DFT results

orthorhombic Lu7CsSe11 [Cmce] by PBE+D3 → E_f -1.81 eV atom⁻¹
L21 GaMnNi2 by HSE06+D3 → local spin moment on Ni 1.00 μB, local spin moment on Mn 4.00 μB [expt.: ordered moment = 0.24 μB (L2_1, for Ni, extrapolated to 0 K by fit, polarised neutron scattering), ordered moment = 3.05 μB (for Mn, 220 K, powder neutron diffraction)]
orthorhombic PbB4O7 [Pmn2_1] by rev-vdW-DF2 → volume 8.6 Å3/atom [expt.: volume = 8.58 Å³/atom (293 K, diffraction)]
α-CaB4O7 by HSE06 hybrid DFT → length of lattice vector a 7.865 angstrom, b-axis lattice constant 9.855 angstrom, cell parameter along the c axis 14.427 angstrom, beta 120.88 deg
CuAl2O4 [Fd-3m] by DFT-LDA → local spin moment on Cu 0.61 μB
TbFeO3 [Pnma] by PBE+D3 (remark: 4f moments left out) → local spin moment on Fe 3.51 μB [expt.: ordered moment = 4.8 μB (for Fe, 97 K)]
B2 CdTm by vdW-DF3-opt2 → C33 85.5 GPa, C44 48.0 GPa, C66 48.0 GPa
cubic Y2O3 by r2SCAN+rVV10 → C33 225 GPa, C44 74.8 GPa, C66 74.8 GPa [expt.: C44 = 67 GPa (cubic, single crystal, 298 K)]
cubic SrF2 by vdW-DF-cx → length of lattice vector a 5.792 angstrom [expt.: a = 5.8 Å (cubic, 300 K)]
L12 Pt3Er by revTPSS → length of lattice vector a 4.039 angstrom [expt.: a = 4.05 Å (ordered Cu3Au type)]
cubic NdB6 [Pm-3m] by DFT-LDA → volume 9.7 Å3/atom [expt.: volume = 10.05 Å³/atom (diffraction)]
Ti2AlN [P63/mmc] by B3LYP → bulk modulus B_0 163 GPa [expt.: bulk modulus = 169 GPa (MAX phase)]
ZnSnSb2 [I-42d] by HSEsol → calculated E_g 0.59 eV [expt.: band gap = 0.4 eV (chalcopyrite)]
Pb4FeSb6S14 [P21/c] by HSE06 hybrid DFT (remark: in its own antiferromagnetic order) → magnetization M 0.00 Bohr magnetons per atom
rock-salt RbBr by revPBE → E_f -1.76 eV atom⁻¹ [expt.: formation enthalpy = -394.6 kJ/mol, or -2.045 eV/atom (cubic, 298 K)]
cubic Be2C [Fm-3m] by r2SCAN0 → calculated E_g 2.82 eV